DFT results

Within r2SCAN, Ba4SnF10 [I4/m] is found to have a directionally averaged high-frequency permittivity of 2.50. Within r2SCAN, SrAg2GeSe2S2 [C2, monoclinic] is found to have a directionally averaged high-frequency permittivity of 6.63. skutterudite IrSb3 was studied in r2SCAN, where its directionally averaged high-frequency permittivity equals 19.53. InSbTe3 [R3m, rhombohedral] was studied in r2SCAN+rVV10 and r2SCAN, where its directionally averaged high-frequency permittivity equals 23.85. Within r2SCAN, FeSi-type RuSi [P213, cubic] is found to have a directionally averaged high-frequency permittivity of 34.54. Ba3SnO4 [Pmn21, orthorhombic] was studied in r2SCAN, where its directionally averaged high-frequency permittivity equals 4.57. AgInTeSe [I212121, orthorhombic] was studied in r2SCAN+rVV10 and r2SCAN, where its directionally averaged high-frequency permittivity equals 9.12. Within r2SCAN, kesterite Cu2ZnSnS4 is found to have a directionally averaged high-frequency permittivity of 9.28. As measured, Cu2ZnSnS4 (I-4) has an electronic permittivity of 7 (room-temperature ellipsometry). monoclinic ZrO2 [P21/c, monoclinic] was studied in r2SCAN, where its directionally averaged high-frequency permittivity equals 4.90, its isotropic average of the static dielectric tensor equals 19.8, its average polar optical phonon energy ħω_po equals 84 meV and its average phonon energy equals 47 meV. When it is measured, the static permittivity is 25 (monoclinic). When ZrO2 (phase not stated) is measured, the electronic permittivity is 4.8 (from refractive index squared). MgGeP2 [P-4m2] was studied in r2SCAN, where its directionally averaged high-frequency permittivity equals 8.89. Si2SeS3 [Cm, monoclinic] was studied in r2SCAN, where its directionally averaged high-frequency permittivity equals 4.10, its isotropic average of the static dielectric tensor equals 5.3, its average polar optical phonon energy ħω_po equals 64 meV and its average phonon energy equals 35 meV. Within r2SCAN+rVV10 and r2SCAN, HgZnSeS [R3m, rhombohedral] is found to have a directionally averaged high-frequency permittivity of 7.93. AgMgGaTe3 [Cm, monoclinic] was studied in r2SCAN+rVV10 and r2SCAN, where its directionally averaged high-frequency permittivity equals 7.93. In3GaN4 [Cm, monoclinic] was studied in r2SCAN, where its directionally averaged high-frequency permittivity equals 8.22. Within r2SCAN, BaErCuSe3 [Cmcm, orthorhombic] is found to have a directionally averaged high-frequency permittivity of 6.80, an isotropic average of the static dielectric tensor of 14.5, an average polar optical phonon energy ħω_po of 22 meV and an average phonon energy of 15 meV. Sc2TeSe2 [Immm, orthorhombic] was studied in r2SCAN, where its directionally averaged high-frequency permittivity equals 9.80, its isotropic average of the static dielectric tensor equals 20.2, its average polar optical phonon energy ħω_po equals 34 meV and its average phonon energy equals 19 meV.